DFT-r2SCAN gives Cd1 Pb1 Te2 (R-3m, no. 166) (remark: without LO-TO splitting) a highest phonon wavenumber at q = 0 (without LO–TO splitting) of 114 cm⁻¹.
DFT-PBEsol gives Li2 Mo1 O4 Zr1 (P-6m2, no. 187) (-1.5% biaxial strain in the (0001) plane) a density of states N(E) averaged over approximately EF ± 0.2 eV of 0.596 states/eV per atom and a strain energy per atom of 5.413 meV/atom.
DFT-r2SCAN gives Ag2TaNbO6 (C2) an electron effective mass of 0.82 m_e.
DFT-PBE gives Hf1 Ir2 Ni1 Si4 (Pm, no. 6) (+0.8% biaxial strain in the (010) plane) a volume per atom of 14.9 Å^3/atom.
DFT-PBE gives In1 N2 Y1 (R-3m, no. 166) a calculated Eg^dir of 1.075 eV.
DFT-PBE predicts that trigonal Te (P3121, no. 152) (-1.5% uniaxial strain along [11-20]) (remark: without LO-TO splitting) has a highest phonon wavenumber at q = 0 (without LO–TO splitting) of 126 cm⁻¹. In experiments on unstrained Te (crystalline tellurium (helical chains), P3121), the highest zone-centre phonon is 144 cm⁻¹ (Raman spectroscopy).
DFT (LDA) predicts that Al1 B1 N2 (Pmc21, no. 26) (+3% uniaxial strain along [100]) has a one-third of the trace of the high-frequency dielectric tensor of 4.798 and a polarization-averaged long-wavelength refractive index of 2.190.
DFT-r2SCAN gives ordered Ge0.5Si0.5O2 (P321, no. 150) (-2.4% biaxial strain in the (0001) plane) a volume per atom of 16.0 Å^3/atom.
DFT-PBE predicts that Ag1 Bi1 O2 (R-3m, no. 166) (on the lattice of NaBiO2) has a density of states N(E) averaged over approximately EF ± 0.2 eV of 0.054 states/eV per atom.
SevenNet-0 (machine-learned potential) predicts that Pb2HfNbO6 (I4mm) (remark: without LO-TO splitting) has a highest phonon wavenumber at q = 0 (without LO–TO splitting) of 700 cm⁻¹.
PBE+D3(BJ) gives ordered Ti0.5Hf0.5S2 (P-3m1, no. 164) a volume per atom of 19.8 Å^3/atom.
DFT-PBEsol predicts that Mn1 O3 Zn1 (R32, no. 155) (-1.5% biaxial strain in the (0001) plane) (remark: doubtful) has a directionally averaged hole effective mass (harmonic mean) of 3.448 m_e.
SCAN gives tetragonal Mo2B a volume per atom of 12.1 Å^3/atom. Measurements on Mo2B (I4/mcm) find a volume of 12.15 Å³/atom (diffraction).
MS2 predicts that δ-WN has a volume per atom of 10.1 Å^3/atom. Experimentally, it has a volume of 10.23 Å³/atom (diffraction).
DFT-r2SCAN predicts that Ba2 Cu3 O7 Sc1 (Pmmm, no. 47) (at 4 GPa) has a volume per atom of 12.4 Å^3/atom.
DFT-PBE predicts that L12 Au3Ni has a volume per atom of 16.2 Å^3/atom.